Simulation summary

RhPdO2 delafossite, -3% [11-20] uniaxial strain, lateral dimensions fixed | HSE | calculated Eg 0.00 eV [observed: unstrained RhPdO2 (R-3m): band gap 0 eV (metallic, no gap)]
ordered BePbP1.5Sb0.5 (C2) | LAK | electronic density of states near the Fermi level (within about 0.2 eV) 0.030 states/eV per atom
Li4AgCl5 (R3m), uniaxial strain ∥ [1-100]: +2% | evGW0@r2SCAN | calculated smallest valence-to-conduction band gap at the same k-point 5.506 eV
SrMgO2 (P4/nmm) | DD-r2SCANH | calculated Eg 6.31 eV
BeZn2CdSeTe3 (Pm) | MACE-MPA-0 (machine-learned potential) | transverse wave speed cT in a polycrystalline solid 1.999 km s⁻¹ | θD from the mean sound velocity 219.3 K
SrMgSi3 (I-4m2), with the lattice vectors of SrMgAl3 | GGA-PBEsol | ρ0 × λ (∥ c) 24.40 10⁻¹⁶ Ω m²
MgRuPtAl (F-43m) | r²SCAN | electronic density of states near the Fermi level (within about 0.2 eV) 0.295 states/eV per atom | average vF 8.343 10⁵ m/s | Drude plasma energy ħω_p averaged over directions 6.208 eV | mean ρ0 × λ over crystal directions 10.82 10⁻¹⁶ Ω m²
Y3Zr (Pmm2) | DFT-LDA | electronic density of states near the Fermi level (within about 0.2 eV) 1.757 states/eV per atom | average vF 2.101 10⁵ m/s
Ti4AlC2S (P-6m2) | GGA-PBEsol | enthalpy of formation -1.08 eV/atom
SnVS4 (R3m), with the lattice vectors of SnMoS4 | DFT-LDA | electronic density of states near the Fermi level (within about 0.2 eV) 0.692 states/eV per atom | DOS spin polarization near EF -18.73 % | largest local magnetic moment (spin contribution) 0.254 μB
Ga4Al3NSb6 (R3m) | HSE | electronic density of states near the Fermi level (within about 0.4 eV) 0.059 states/eV per atom
Ge2Si (Fm-3m) | MACE-MPA-0 (machine-learned potential) | lowest ω_opt(Γ) (< 0 if imaginary) 109.9 cm⁻¹
Ta2MoGa (P4/mmm) | r²SCAN | ρ 13.26 g/cc | average nearest-neighbour interatomic distance 2.786 Å | cell length a 3.340 Å | lattice parameter c 5.923 Å | average of the 14 shortest interatomic distances from the Ga site 2.972 Å
CsKPdC2 (P3m1) | MACE-MPA-0 (machine-learned potential) (remark: without LO-TO splitting) | highest-frequency Γ mode without LO–TO splitting 1861 cm⁻¹
Ca2HgO2Cl2 (C2/m) | G0W0+BSE | binding energy of the lowest Q = 0 exciton 1.331 eV | spectral position of the lowest-energy bright exciton 4.874 eV | BSE refractive index at 589 nm 1.941
CdSnO3 (R-3c) | PET-OMat-S (machine-learned potential) | mean atomic volume 12.9 Å3/atom
CsNaPH (P3m1), P = 2 GPa | PBEsol+D4 | mean atomic volume 23.1 Å3/atom
ordered Hf0.5Zr1.5O (C2/m) | r²SCAN | enthalpy of formation -1.95 eV/atom
Cu2CdSiSeTe3 (Cm), uniaxial strain ∥ [100]: -2% | GGA-PBEsol (remark: without LO-TO splitting) | highest-frequency Γ mode without LO–TO splitting 368 cm⁻¹
β-beryllium monoxide | PET-OMAD-S (machine-learned potential) (remark: without LO-TO splitting) | highest-frequency Γ mode without LO–TO splitting 962 cm⁻¹ [observed: BeO (bromellite, P63mc): highest zone-centre phonon 1097 cm⁻¹ (Raman)]
LiHgBr3 (C2/m) | r2SCAN+D3(BJ) | distance from lithium to the closest atom in its first coordination shell 2.594 Å | distance from lithium to the furthest atom in its first coordination sphere 2.747 Å
Ni2PbO4 (Fd-3m) | PBEsol+DMFT | largest long-lived d-shell local moment in the paramagnetic state 1.831 μB | highest instantaneous on-site magnetic moment of the d electrons 1.883 μB
RbLi2YCl6 (R-3), P = 6 GPa | BLYP | average ε∞ 2.853 | static refractive index n(0) averaged over directions 1.689 | linear birefringence (e-ray index minus o-ray index) -0.082
BaSr2CaO4 (P4/mmm) | AM05 (remark: doubtful: it includes the strain energy of another functional's geometry) | ΔE_mix vs. Pm-3m BaSr3O4 and Pm-3m BaCa3O4 14.45 meV per atom
Sr2PdPt (R3m) | PBEsol+DMFT | calculated Eg 0.00 eV
TaNb2Mo3 (Cmmm) | HSE | electronic density of states near the Fermi level (within about 0.2 eV) 0.534 states/eV per atom
chalcopyrite CGSe (I-42d), (110) plane strained biaxially by +2.25% | GGA-PBEsol | lowest ω_opt(Γ) (< 0 if imaginary) 65.50 cm⁻¹
NaCa4B3N6 (Im-3m) | GGA-PBEsol | lowest ω_opt(Γ) (< 0 if imaginary) 113.7 cm⁻¹ | average ε∞ 4.374 | static refractive index n(0) averaged over directions 2.091 | linear birefringence (e-ray index minus o-ray index) 0.000
CaIr2SiP (I4mm) | HSE | electronic density of states near the Fermi level (within about 0.2 eV) 0.199 states/eV per atom | Voigt–Reuss–Hill shear modulus 113.5 GPa | VRH Young's modulus 277.8 GPa | single-crystal elastic constant C11 337.5 GPa | single-crystal elastic constant C12 132.7 GPa | single-crystal elastic constant C13 84.30 GPa
CuRh2 (P-3m1) | HISS | electronic density of states near the Fermi level (within about 0.2 eV) 0.645 states/eV per atom | average vF 5.756 10⁵ m/s
NaBa2TaO5 (Immm) | MACE-MPA-0 (machine-learned potential) (remark: doubtful: the cell is unstable against strain in DFT) | Voigt–Reuss–Hill shear modulus 15.64 GPa | VRH Young's modulus 44.02 GPa | VRH Poisson's ratio 0.407 | vL (polycrystal) 4.187 km s⁻¹ | transverse wave speed cT in a polycrystalline solid 1.655 km s⁻¹ | θD from the mean sound velocity 212.8 K
In2Al5Sb4As3 (R3m) | GW (G0W0@PBEsol) | calculated smallest valence-to-conduction band gap at the same k-point 1.062 eV